Computed values

Crystal & Space group & System & measured & Theory & Result \\
\hline
MnPtGa & #194 & +1% strain applied along the [1-100] axis & unstrained MnPtGa (Ni2In type, P63/mmc): saturation moment per atom 1.05 μB (powder, magnetometry) & GGA-PBEsol & net magnetic moment μ 1.13 μB/atom \\
Fe2CoPd & #10 & - & - & PET-OMat-S (machine-learned potential) & Hill-averaged shear modulus G_H 58.50 GPa; VRH-averaged elastic modulus E 156.7 GPa; Poisson's ratio (Hill) 0.339; aggregate compressional wave velocity V_P 5.134 km/s; isotropic aggregate V_S 2.533 km/s; θ_D^el 363.7 K \\
SrCu2O2 & #141 & +1.6% biaxial strain in (001), no Poisson relaxation & - & GGA-PBE & total (electronic + ionic) dielectric constant 19.2 \\
Ti8CN7 & #65 & - & - & r²SCAN & maximum distance from C to its first-shell neighbors 2.125 Å \\